First-principles data

Within HSE06@PBE, Zn2SO [Cm] (+3% shear strain between [001] and [100]) is found to have a calculated energy band gap of 2.7 eV. Experiment gives ZnO0.5S0.5 (alloy) a band gap of 2.6 eV (films by pulsed laser deposition and ALD).
Li2TaNbO6 [C2] was studied in PBE0@PBE, where its calculated energy band gap equals 6.5 eV.
Within PBEsol+D3(BJ), chalcopyrite CGSe [I-42d] (+1% [001] uniaxial strain, lateral dimensions fixed) is found to have a calculated energy band gap of 0.3 eV. In experiments on unstrained CuGaSe2 (I-42d), the band gap is 1.68 eV (bulk).
Pb2TiSnO6 [P4/mmm] was studied in PBE, where its calculated energy band gap equals 1.9 eV.
corundum-type In2O3 [R-3c] was studied in HSE03, where its calculated energy band gap equals 2.2 eV. Measurements on it find a band gap of 3.0 eV (corundum type, approximate).
Within HSE06, tungsten(IV) sulfide [P63/mmc] ((0001)-plane biaxial strain: -1.5%) is found to have a calculated energy band gap of 1.4 eV. When unstrained WS2 (P63/mmc) is measured, the band gap is 1.35 eV (indirect, bulk).
zinc telluride ((001)-plane biaxial strain: +2.25%) was studied in GW (G0W0 from PBE), where its calculated energy band gap equals 2.0 eV. Experimentally, unstrained ZnTe (F-43m) has a band gap of 2.3 eV (bulk).
Within rSCAN, hexagonal niobium disilicide is found to have a calculated energy band gap of 0.0 eV. As measured, it has a band gap of 0 eV (a metal, no gap).
Within PBE0@PBE, 4H-SiC [P63mc] (+2% biaxial strain in the (11-20) plane) is found to have a calculated energy band gap of 3.6 eV. In the lab, unstrained SiC (4H, P63mc) shows a band gap of 3.28 eV.
Within rev-vdW-DF2, WMo3Se2Te6 [P3m1] (+3% uniaxial strain along [1-100], other dimensions held) is found to have a calculated energy band gap of 0.4 eV.
ZrNbO4 [P21] was studied in PW91, where its calculated energy band gap equals 0.0 eV.
BeCd2HgSe4 [Pmm2] was studied in GLLB-SC, where its calculated energy band gap equals 1.3 eV.
Within r2SCAN, Ba2HfZrO6 [P4/mmm] is found to have a calculated energy band gap of 3.9 eV.
Within PBE, MnNbO2S2 [Pm] (pressurized to 8 GPa) is found to have a calculated energy band gap of 0.0 eV.
WMoS4 [P-6m2] (+1% biaxial strain in the (0001) plane) was studied in optB88-vdW, where its calculated energy band gap equals 0.8 eV. Experimentally, unstrained WMoS4 (alloy, P63/mmc) has a band gap of 1.4 eV (photoluminescence at ambient conditions).
A 2D form of Fe2AsI (+1% in-plane uniaxial strain perpendicular to the shortest lattice vector) was studied in HSE06, where its calculated energy band gap equals 0.0 eV.
Within PBE+D3, Al2PAs [R3m] is found to have a calculated energy band gap of 1.5 eV.
Within HSE06@PBE, Li2HfWO6 [C2] (-1.6% uniaxial strain along [001]) is found to have a calculated energy band gap of 5.2 eV.
Within HSE06@PBE, Zr2GeSiO8 [I-4] ((001)-plane biaxial strain: -3%) is found to have a calculated energy band gap of 6.5 eV.
Within HSE06@PBE, stishovite (silicon(IV) oxide) (pressurized to 8 GPa) is found to have a calculated energy band gap of 8.0 eV. In experiments on SiO2 (P42/mnm) at ambient pressure, the optical gap is 8.75 eV (single crystal, 290 K, optical absorption threshold).
Within PBE0, Sc3InN4 [P-43m] is found to have a calculated energy band gap of 4.0 eV.
Mg2HfTiO6 [I4mm] was studied in mBJ, where its calculated energy band gap equals 4.3 eV.
cubic zirconium(IV) oxide was studied in GW (G0W0 from PBE), where its calculated energy band gap equals 4.8 eV. When it is measured, the band gap is 5.8 eV (cubic fluorite, indirect).
cubic CaVO3 [Pm-3m] was studied in PBE+U, where its calculated energy band gap equals 0.0 eV.
Within PBE0, Na3H6TaO7 [R3] is found to have a calculated energy band gap of 6.6 eV.
Within optB88-vdW, NiV2S4 [C2/m] (+1.12% shear, axes [100] and [010]) is found to have a calculated energy band gap of 0.0 eV.
Within r2SCAN, TaWC2 [Pmm2] (+1% biaxial strain in the (001) plane) is found to have a calculated energy band gap of 0.0 eV.
Within HSE06@PBE, barium disulfide [C2/c] ((001)-plane biaxial strain: +1%) is found to have a calculated energy band gap of 2.6 eV. In the lab, BaS2 (C2/c) shows a band gap of 2.72 eV (nanostructure, diffuse reflectance).
Within PBE, TiW [R3] is found to have a calculated energy band gap of 0.0 eV.
Within PBEsol, Mo5Ag2 [Fmmm] is found to have a calculated energy band gap of 0.0 eV.
Within HSE03, 2H-CuInO2 [P63/mmc] is found to have a calculated energy band gap of 1.4 eV.
Within LDA, NiCu3Al3 [Cm] (-0.75% uniaxial strain along [010]) is found to have a calculated energy band gap of 0.0 eV.